Simulation summary

L21 Co2FeSi by HSE06 hybrid DFT → calculated energy gap 0.00 eV
YSc7O12 (C2/c) by HSE06 hybrid DFT → net spin moment 0.00 μB/atom
LaIr3B (P-6m2, hexagonal) by DFT (PBEsol) → ΔHf -0.48 eV/atom
OsIrSiP7 (P21, monoclinic), (101) slab by r2SCAN meta-GGA → ionization potential 5.39 eV
Y7Rh2Te2 (Imm2, orthorhombic) by r2SCAN meta-GGA → volumetric mass density 6.04 g/cc, energy relative to the most stable decomposition products -14 meV/atom, cohesive energy (E_coh) 4.99 eV/atom, electronic DOS g(EF) 0.66 per eV per atom
CsBa4Ge3 (I4/mcm, tetragonal), (112) slab by r²SCAN+rVV10 → work function 1.96 eV
BiRh3O6 (C2/m, monoclinic) by HSE06 hybrid DFT → calculated energy gap 2.32 eV
WPN (Pnma, orthorhombic) by HSE06 hybrid DFT → net spin moment 0.00 μB/atom
K2MoO4 (C2/m, monoclinic) by r²SCAN+rVV10 → mean atomic volume 17.6 Å³ per atom; vs measured: volume 18.21 Å³/atom (diffraction)
Ti3O3N2 (Cmcm, orthorhombic), neutral vacancy on the Ti sublattice (VTi), in the titanium-rich limit by r2SCAN meta-GGA → defect formation enthalpy ΔHf 8.72 eV
CuNiVO4 (P4122) by r²SCAN+U → shear modulus G 50 GPa, modulus of elasticity 137 GPa
Cs2SrO2 (R-3m), (0001) surface by r2SCAN meta-GGA → ionization potential 1.91 eV
Ba4CuNiTi2O12 (Cm, monoclinic) by r2SCAN meta-GGA → shear modulus G 67 GPa, modulus of elasticity 171 GPa
CsNb3SnSb2 (C2/m, monoclinic) by r²SCAN+rVV10 → volumetric mass density 6.83 g/cc, cohesive energy (E_coh) 4.71 eV/atom, electronic DOS g(EF) 0.181 per eV per atom
SrAl2S4 (C2/c) by HSE06 hybrid DFT → calculated energy gap 4.32 eV
Si15AsSe16S16 (P1, triclinic) by vdW-DF3-opt2 → calculated energy gap 0.18 eV
Al39AsP40 (Cm), (11-2) surface by r2SCAN meta-GGA → E_surf 0.89 J/m2
Sc6Ni16Si7 (Fm-3m), interstitial He by r2SCAN meta-GGA → binding energy of a single interstitial He atom -1.24 eV, change in cell volume induced by one extra helium atom 2.4 Å^3, change in total cell magnetisation on addition of one helium atom -0.84 Bohr magnetons
TaGeSi (P6122, hexagonal) by r2SCAN meta-GGA → volumetric mass density 10.25 g/cc, energy relative to the most stable decomposition products 82 meV/atom, cohesive energy (E_coh) 5.81 eV/atom, electronic DOS g(EF) 0.42 per eV per atom
Pt8Be (I4/mmm, tetragonal), (101) slab by r2SCAN meta-GGA → E_surf 1.92 J/m2
Li2MgAl4Te8 (P-4, tetragonal) by r²SCAN+rVV10 → calculated energy gap 2.14 eV
TiTaFeCoAs2 (Pmn21, orthorhombic) by r2SCAN meta-GGA → volumetric mass density 9.25 g/cc, energy relative to the most stable decomposition products 36 meV/atom, cohesive energy (E_coh) 5.24 eV/atom
PbSn3O8 (P2/m, monoclinic), (201) slab by r²SCAN+rVV10 → E_surf 1.40 J/m2
KGa2TiSbO8 (P42/m) by r2SCAN meta-GGA → net spin moment 0.00 μB/atom